First-principles data

At the revTPSS level, periclase (magnesium oxide) shows a volume of 9.4 Å^3/atom. In the lab, MgO (Fm-3m) shows a volume of 9.28 Å³/atom (77 K, diffraction).
According to DFT-PBEsol, hcp yttrium (remark: without LO-TO splitting) has a highest-frequency Γ mode without LO–TO splitting of 157 cm^-1.
According to PET-OMAD-S (machine-learned potential), cubic double perovskite cesium silver indium bromide has a volume of 32.5 Å^3/atom.
At the DFT-PBEsol level, Ge1 Si2 Sn1 (Pmm2, no. 25) (+0.75% biaxial strain in the (001) plane) shows a maximum distance from Ge to its first-shell neighbors of 2.600 Å and an out-of-plane strain normal to (001) of -0.587 %.
According to MACE-MPA-0 (machine-learned potential), L10 NiCu (P4/mmm, no. 123) has a volume of 11.5 Å^3/atom.
According to DFT-r2SCAN, fcc aluminum (at 9 GPa) has a volume of 14.7 Å^3/atom. In experiments on Al (Fm-3m) at ambient pressure, the volume is 16.41 Å³/atom (diffraction).
According to DFT-PBE, B1 In1 P2 (R-3m, no. 166) has a volume of 16.2 Å^3/atom.
At the DFT-HSE06 level, GeSSe (P3m1) (-0.5% uniaxial strain along [0001]) shows a calculated smallest valence-to-conduction band gap at the same k-point of 1.450 eV.
According to Tersoff (force field), beta-cristobalite silica (I-42d, no. 122) (at 4 GPa) has a volume of 15.1 Å^3/atom. When SiO2 (P3121) at ambient pressure is measured, the volume is 12.56 Å³/atom (diffraction).
At the DFT-PBE level, CsCl-type MgY shows an electronic density of states near the Fermi level (within about 0.2 eV) of 1.235 states/eV per atom and an average v_F of 2.936 10⁵ m/s.
At the PET-OMat-S (machine-learned potential) level, delafossite copper gallium oxide (+1.2% biaxial strain in the (0001) plane) shows a volume of 11.6 Å^3/atom. When unstrained CuGaO2 (R-3m) is measured, the volume is 11.32 Å³/atom (diffraction).
According to DFT-r2SCAN, Be1 S2 Zn1 (P3m1, no. 156) has an electron effective mass of 0.47 m_0.
According to WC, CrB-type nickel monoboride has an electronic density of states near the Fermi level (within about 0.2 eV) of 0.288 states/eV per atom and an average v_F of 4.562 10⁵ m/s.
According to DFT-r2SCAN, Ag1 Al1 Cu1 Ti1 (P4mm, no. 99) has an enthalpy of formation of -0.16 eV atom⁻¹.
At the DFT-PBEsol level, Al2 Ga1 N4 Sc1 (R-3m, no. 166) shows an elastic stiffness coefficient c33 of 550.1 GPa, an elastic stiffness coefficient c44 of 146.9 GPa, a Poisson's ratio (Hill) of 0.214, a longitudinal sound velocity v_l (polycrystalline) of 9.621 km/s, an isotropic aggregate V_S of 5.802 km/s and a Debye temperature (elastic) of 907.8 K.
At the PW91 level, cubic gallium phosphide (on the lattice of AlP) shows a hole eff. mass (directional harmonic avg.) of 0.204 m_0. Measurements on unstrained GaP (F-43m) find a hole mass of 0.6 m_e (weighted average).